CeB6 (Pm-3m): calculated and measured properties

Lattice constant a
- calculated, DFT (r2SCAN): 4.127 Å
- calculated, BLYP: 4.155 Å
- calculated, rVV10: 4.122 Å
- calculated, DFT-PBE: 4.117 Å
- calculated, r²SCAN+D3: 4.112 Å
- calculated, DFT-PBEsol: 4.09 Å
- calculated, DFT (LDA): 4.057 Å
- calculated, HSE06+D3: 4.088 Å
- calculated, revTPSS: 4.098 Å
- calculated, PBE0: 4.125 Å
- calculated, optB86b-vdW: 4.112 Å
- calculated, MS2: 4.114 Å
- calculated, hybrid DFT (HSE06): 4.126 Å
- calculated, r²SCAN+rVV10: 4.12 Å
- experiment: 4.13 Å (D2_1 (CaB6 type))
- experiment: 4.14 Å (CaB6 type (D21))
- experiment: 4.14 Å (polycrystal)
- experiment: 4.141 Å (cubic hexaboride)

Formation energy
- calculated, DFT (r2SCAN): -0.585 eV/atom
- calculated, r²SCAN+D3: -0.583 eV/atom
- calculated, RPBE: -0.52 eV/atom
- calculated, BLYP: -0.535 eV/atom
- calculated, r²SCANh: -0.629 eV/atom
- calculated, DFT-PBE: -0.516 eV/atom
- calculated, vdW-DF3-opt2: -0.516 eV/atom
- calculated, PBE0: -0.587 eV/atom
- calculated, DFT (LDA): -0.497 eV/atom
- calculated, DFT-PBEsol: -0.496 eV/atom
- calculated, BEEF-vdW: -0.538 eV/atom
- calculated, HSEsol: -0.585 eV/atom
- calculated, HSE06+D3: -0.618 eV/atom
- calculated, rVV10: -0.514 eV/atom
- experiment: -351.6 kJ/mol, or -0.5206 eV/atom (formation enthalpy, 298 K)
- experiment: -351.46 kJ/mol, or -0.52038 eV/atom (formation enthalpy, 298 K)

C12
- calculated, RPBE: 11.5 GPa
- calculated, vdW-DF-cx: 17.2 GPa
- calculated, revPBE: 11.8 GPa
- calculated, DFT (LDA): 19.6 GPa
- calculated, optB88-vdW: 16.1 GPa
- calculated, PBE+D3: 12.7 GPa
- calculated, vdW-DF3-opt2: 17.8 GPa
- calculated, DFT-PBEsol: 16.8 GPa
- calculated, DFT-PBE: 13.4 GPa
- calculated, rVV10: 22.4 GPa
- calculated, rev-vdW-DF2: 17.8 GPa
- calculated, BLYP: 13.8 GPa
- calculated, BEEF-vdW: 14.1 GPa
- calculated, DFT (r2SCAN): 13.94 GPa
- experiment: 16 GPa (experiment of Lüthi et al. 1984)
- experiment: 19 GPa (CsCl-type)

Highest zone-center phonon (calculated without LO-TO splitting)
- calculated, MACE-MPA-0 (machine-learned potential): 1317 cm⁻¹
- calculated, DFT-PBE: 1298 cm⁻¹
- calculated, DFT-PBEsol: 1343 cm⁻¹
- calculated, SevenNet-l3i5 (machine-learned potential): 1365 cm⁻¹
- calculated, DFT (r2SCAN): 1300 cm⁻¹
- calculated, PET-OMat-S (machine-learned potential): 1293 cm⁻¹
- experiment: 1271 cm⁻¹ (single crystal, 300 K, Raman scattering)

Volume
- calculated, r²SCANh: 10.08 Å³/atom
- calculated, HSE06+D3: 9.76 Å³/atom
- calculated, PBE0: 10.02 Å³/atom
- calculated, DFT (LDA): 9.54 Å³/atom
- calculated, HSEsol: 9.9 Å³/atom
- calculated, DFT-PBEsol: 9.774 Å³/atom
- calculated, DFT-PBE: 9.971 Å³/atom
- calculated, revPBE+D3: 9.67 Å³/atom
- calculated, optB88-vdW: 10.01 Å³/atom
- calculated, revPBE: 10.14 Å³/atom
- calculated, DFT (r2SCAN): 10.04 Å³/atom
- calculated, LAK: 10.23 Å³/atom
- calculated, hybrid DFT (HSE06): 10.03 Å³/atom
- calculated, revTPSS: 9.83 Å³/atom
- experiment: 10.11 Å³/atom (100 K, diffraction)
- experiment: 10.16 Å³/atom (338 K, diffraction)
- experiment: 10.14 Å³/atom (298 K, diffraction)

Debye temperature
- calculated, BLYP: 734 K
- calculated, revPBE: 718 K
- calculated, RPBE: 716 K
- calculated, MACE-MPA-0 (machine-learned potential): 639.9 K
- calculated, BEEF-vdW: 755 K
- calculated, vdW-DF-cx: 732 K
- calculated, DFT-PBEsol: 731 K
- calculated, vdW-DF2: 760 K
- calculated, rVV10: 727 K
- calculated, DFT (r2SCAN): 789.9 K
- calculated, vdW-DF3-opt2: 745 K
- calculated, AM05: 729 K
- calculated, DFT-PBE: 727 K
- calculated, DFT (LDA): 750 K
- experiment: 520 K (diffraction, x-ray)
- experiment: 390 K

Density
- calculated, DFT-PBEsol: 4.974 g/cm³
- calculated, DFT (r2SCAN): 4.84 g/cm³
- calculated, DFT-PBE: 4.877 g/cm³
- experiment: 4.69 g/cm³ (cubic, 298 K)
- experiment: 4.87 g/cm³ (cubic)
- experiment: 4.798 g/cm³ (X-ray density, nominal MB6, X-ray lattice constants)

C44
- calculated, BLYP: 76.8 GPa
- calculated, vdW-DF2: 86.8 GPa
- calculated, DFT-PBEsol: 73.3 GPa
- calculated, rev-vdW-DF2: 78 GPa
- calculated, optB88-vdW: 78.9 GPa
- calculated, DFT (r2SCAN): 83.08 GPa
- calculated, rVV10: 73.2 GPa
- calculated, optB86b-vdW: 76.5 GPa
- calculated, vdW-DF3-opt2: 78.3 GPa
- calculated, PBE+D3: 75.4 GPa
- calculated, vdW-DF-cx: 74.3 GPa
- calculated, DFT (LDA): 78.6 GPa
- calculated, AM05: 72.7 GPa
- calculated, DFT-PBE: 72.44 GPa
- experiment: 78 GPa (experiment of Nakamura et al. 1994)
- experiment: 81 GPa (CsCl-type)
- experiment: 79 GPa (CsCl-type)

Bulk modulus
- calculated, DFT-PBEsol: 179 GPa
- calculated, revPBE+D3: 175 GPa
- calculated, PBEsol, Reuss's bound at 300 K, on the crystal relaxed again in that: 169 GPa
- calculated, DFT (r2SCAN): 177.3 GPa
- calculated, optB88-vdW: 169 GPa
- calculated, DFT-PBE: 169 GPa
- calculated, vdW-DF3-opt2: 176 GPa
- calculated, rVV10: 175 GPa
- calculated, PBE+D3: 176 GPa
- calculated, AM05: 179 GPa
- calculated, BEEF-vdW: 166 GPa
- calculated, BLYP: 159 GPa
- calculated, DFT (LDA): 187.8 GPa
- calculated, MACE-MPA-0 (machine-learned potential): 185.5 GPa
- experiment: 167 GPa (simple cubic hexaboride, powder, 15 K, synchrotron x-ray diffraction)
- experiment: 166 GPa (CaB6 type)
- experiment: 182 GPa (simple cubic hexaboride, 300 K, Brillouin scattering)

C11
- calculated, optB88-vdW: 474 GPa
- calculated, optB86b-vdW: 486 GPa
- calculated, DFT (r2SCAN): 504.1 GPa
- calculated, DFT-PBEsol: 503 GPa
- calculated, revPBE+D3: 504 GPa
- calculated, AM05: 503 GPa
- calculated, MACE-MPA-0 (machine-learned potential): 392.9 GPa
- calculated, rev-vdW-DF2: 489 GPa
- calculated, PBE+D3: 501 GPa
- calculated, DFT (LDA): 523.8 GPa
- calculated, BLYP: 451 GPa
- calculated, vdW-DF-cx: 488 GPa
- calculated, vdW-DF3-opt2: 492 GPa
- calculated, DFT-PBE: 480 GPa
- experiment: 508 GPa (CsCl-type)
- experiment: 473 GPa (experiment of Lüthi et al. 1984)